When Al6Ga12V (R-3) is calculated with DFT (r2SCAN), the n(V 3d) per atom summed over filled states is 4.3, the occupied V 3d band centre relative to EF is -1.67 eV, the n(Ga 4s) per atom summed over filled states is 1.1, the occupied Ga 4s band centre relative to EF is -6.03 eV, the n(Ga 4p) per atom summed over filled states is 2.0 and the occupied Ga 4p band centre relative to EF is -3.91 eV.

When La4PtSn (P21/m) is calculated with DFT (r2SCAN), the avg. Bader charge (La) is 1.05 e, the avg. Bader charge (Pt) is -2.27 e and the avg. Bader charge (Sn) is -1.94 e.

When TiWTc (Cmcm) is calculated with DFT (r2SCAN), the ε2^inter(3 eV) is 29 and the ε2^inter(5 eV) is 18.

We ran DFT (r2SCAN) on CoPt2Ge4 (C2/m) and found that its single-crystal elastic constant C44 is 78.5 GPa, its single-crystal elastic constant C55 is 92.7 GPa, its single-crystal elastic constant C66 is 83.1 GPa, its single-crystal elastic constant C15 is -39.4 GPa, its single-crystal elastic constant C25 is 12.2 GPa and its single-crystal elastic constant C35 is -4.8 GPa.

When Co2MoNb3 (Fmm2) is calculated with DFT (r2SCAN), the bulk modulus K is 226 GPa.

When C30H22 (P-1) is calculated with r2SCAN+rVV10 shifted to the HSE06 gap, the long-wavelength index of refraction is 1.84, the ε∞ is 3.38, the index of refraction at 589 nm is 1.91, the static electronic birefringence is 0.297, the double refraction for 589 nm light is 0.347 and the Abbe number (νd) is 16.

We ran r2SCAN+rVV10 on AgTlCsBr6 (C2) and found that its energy above hull (E_hull) is 80 meV per atom, its cohesive energy per atom is 2.48 eV/atom, its crystal density is 4.45 g/cm³ and its E_form (SOC) is -0.780 eV/atom.

When ZrLa3P5 (P63/mcm) is calculated with DFT (r2SCAN), the avg. Bader charge (La) is 1.67 e, the avg. Bader charge (Zr) is 1.68 e and the avg. Bader charge (P) is -1.34 e.

When AgTi2S4 (C2/m) is calculated with DFT (r2SCAN), the avg. Bader charge (Ag) is 0.55 e, the avg. Bader charge (Ti) is 1.79 e and the avg. Bader charge (S) is -1.03 e.

When NaKS2O7 (P-1) is calculated with hybrid DFT (HSE06), the theoretical band gap is 7.51 eV.

We ran DFT (r2SCAN) on Ta3Nb2Mo2 (R-3m) and found that its ε2^inter(3 eV) is 19 and its ε2^inter(5 eV) is 20.

We ran r2SCAN+rVV10 on Rh2S2BrCl (Cm) and found that its electron mass parallel to the c-axis is 0.27 m₀, its b-axis electron effective mass is 0.90 m₀ and its electron effective mass perpendicular to the bc plane is 1.7 m₀.

We ran r2SCAN+rVV10 on C4H7KO6 (Cc) and found that its theoretical Eg^dir is 5.09 eV.

We ran r2SCAN+rVV10 on SrSn2O3 (Pcca) and found that its mh* along b is 2.0 m₀, its a-axis hole mass mh,a is 2.5 m₀ and its mh* along c is 7.2 m₀.

We ran DFT (r2SCAN) on Ir3CoLa2Si4 (P-4m2) (remark: metallic, and in good metals electrons carry most of the heat) and found that its K/μ is 1.55, its longitudinal elastic wave velocity (vl) is 5.18 km/s, its S-wave velocity VS is 3.05 km/s, its average speed of sound is 3.38 km/s, its TD is 389 K and its minimum phonon thermal conductivity is 0.94 W/m·K.

When PuPa2Ca3P6 (C2/m) is calculated with DFT (r2SCAN), the density of states at the Fermi level with spin-orbit coupling is 0.64 per eV per atom.

When InMgF3 (C2/m) is calculated with r2SCAN+rVV10, the avg. Bader charge (Mg) is 1.79 e, the avg. Bader charge (In) is 0.86 e and the avg. Bader charge (F) is -0.88 e.

Measurements on GeO2 (rutile, P42/mnm) find a band gap of 4.68 eV (10 K, optical absorption) and a band gap of 4.6 eV. When GeO2 (Fddd) is calculated with hybrid DFT (HSE06), the theoretical Eg^dir is 5.36 eV and the theoretical electronic band gap Eg with SOC included is 5.36 eV.

When Zn2Au2Mg2Sc (R-3m) is calculated with DFT (r2SCAN), the Au–Zn nearest-neighbor distance is 2.60 Å, the Mg–Au nearest-neighbor distance is 2.77 Å and the Sc–Mg nearest-neighbor distance is 2.89 Å.

We ran DFT (r2SCAN) on Ba2PbO3 (P-1) and found that its formation enthalpy is -2.27 eV/atom.

We ran r2SCAN+rVV10 on NaTl2CuTe2 (Ibam) and found that its zz component of the Na electric-field-gradient tensor in its principal axis system is -0.51 ×10²¹ V/m², its η of the EFG at Na is 0.70, its magnitude of CQ(Na) is 1.29 MHz, its frequency of the uppermost Na NQR line is 0.693 MHz, its zz component of the Tl electric-field-gradient tensor in its principal axis system is -7.14 ×10²¹ V/m² and its η of the EFG at Tl is 0.21.

We ran DFT (r2SCAN) on Ag2Mg3Ba2 (C2/m) and found that its volume-normalized absorption cross section of a small nanosphere in water (400–700 nm) is 28 μm²/μm³ and its volume-normalized absorption cross section of a small nanosphere in water (700–1350 nm) is 4.8 μm²/μm³.

When UTeO5 (Pbcm) is calculated with r2SCAN+rVV10, the average Bader volume per U atom is 14.2 Å^3, the average Bader volume per Te atom is 16.9 Å^3 and the average Bader volume per O atom is 13.2 Å^3.

When CoCu2LaBa2O7 (Pmmm) is calculated with r2SCAN+U, the shear modulus G is 60.6 GPa, the Young's modulus E is 156 GPa, the Poisson's ratio is 0.28, the crystal density is 6.55 g/cm³, the bulk modulus (K) is 116 GPa and the universal anisotropy is 0.39.

When C2H3CuN4S (P21/c) is calculated with r2SCAN+rVV10, the n(Cu 3d) per atom summed over filled states is 9.7, the normalized first moment of the occupied Cu 3d projected density of states about the VBM is -1.16 eV, the n(C 2p) per atom summed over filled states is 2.5, the normalized first moment of the occupied C 2p projected density of states about the VBM is -6.14 eV, the n(N 2p) per atom summed over filled states is 3.1 and the normalized first moment of the occupied N 2p projected density of states about the VBM is -5.56 eV.

We ran hybrid DFT (HSE06) on C4H14F4N2O2V (P-1) and found that its theoretical band gap is 4.21 eV.

We ran r2SCAN+rVV10 shifted to the HSE06 gap on Fe4Te3Se (P1) and found that its long-wavelength index of refraction is 3.40, its ε∞ is 11.5, its index of refraction at 589 nm is 4.02, its static electronic birefringence is 0.716, its double refraction for 589 nm light is 1.339 and its threshold energy for direct absorption of 1 per micrometer is 1.50 eV.

We ran DFT (r2SCAN) on Ir2NbGa (P4/mmm) and found that its ε′(633 nm) is 11 and its imaginary permittivity ε″ at 633 nm is 20.

We ran r2SCAN+rVV10 on IrRb4SbCl12 (P4/mmm) and found that its m(Ir) is 0.13 μ_B.

We ran DFT (r2SCAN) on TmPS (Pnma) and found that its single-crystal elastic constant C44 is 48.4 GPa, its single-crystal elastic constant C55 is 49.4 GPa and its single-crystal elastic constant C66 is 52.2 GPa.

When AgCa2Ge (P4/mmm) is calculated with DFT (r2SCAN), the avg. Bader charge (Ca) is 1.34 e, the avg. Bader charge (Ag) is -1.14 e and the avg. Bader charge (Ge) is -1.54 e.

When Ir3CoZr2Si4 (P-4m2) is calculated with DFT (r2SCAN), the volume is 15.2 Å^3/atom.